First-principles data

DFT (LDA) run on PbSnSeTe (P4/mmm), +1.2% shear strain between [110] and [001] finished: calculated band gap = 0.00 eV
DFT-r2SCAN run on W2MoSi6 (C222), -0.5% biaxial strain in the (001) plane finished: volume = 13.2 Å³ per atom
revPBE run on Hf2SnPtS8 (P2/m), -0.8% uniaxial strain along [100] finished: hole mass (harmonic mean over directions) = 0.669 m_e
non-SCC DFTB+LJ (tight binding) run on boron nitride (P-6m2) (remark: doubtful: it includes the strain energy of another functional's geometry) finished: energy relative to the P63/mmc structure = 6.52 meV/atom
vdW-DF-C09 run on In7GaGeSe7 (P3m1) finished: volume = 28.0 Å³ per atom
vdW-DF2 run on intermetallic AgCuAl (P3m1), uniaxially strained by +1.2% along [0001] finished: calculated band gap = 0.00 eV
PET-OMat-S (machine-learned potential) run on β-Ge3N4 (P63/m) (remark: without LO-TO splitting) finished: highest zone-center phonon = 863 cm⁻¹; vs expt.: Ge3N4 (Fd-3m): highest zone-centre phonon = 854 cm⁻¹ (polycrystal, Raman)
DFT-PBE run on intermetallic AuScGa2 (Fm-3m) (remark: doubtful: the cell is unstable against strain in DFT) finished: elastic constant C11 = 115.0 GPa, elastic constant C12 = 69.94 GPa, elastic constant C44 = -6.43 GPa
DFT-r2SCAN run on AlB2N3 (Cmc21), at 16 gigapascals (remark: doubtful) finished: hole mass (harmonic mean over directions) = 1.133 m_e
MACE-MPA-0+D3(BJ) (machine-learned potential) run on Sc2LuAlO6 (P-6m2) (remark: without LO-TO splitting) finished: highest zone-center phonon = 782 cm⁻¹
DFT-PBEsol run on tungsten molybdenum silicide WMoSi4 (C2/m) finished: lattice constant a = 8.450 Å, lattice constant b = 3.198 Å, lattice constant c = 6.396 Å, density = 8.140 g/cm³, mean distance to the nearest neighbour = 2.592 Å, β of the conventional cell = 112.2 °
DFT-PBEsol run on AlGaO3 (R3c), +1% biaxial strain in the (11-20) plane finished: strain normal to the (11-20) plane = -0.677 %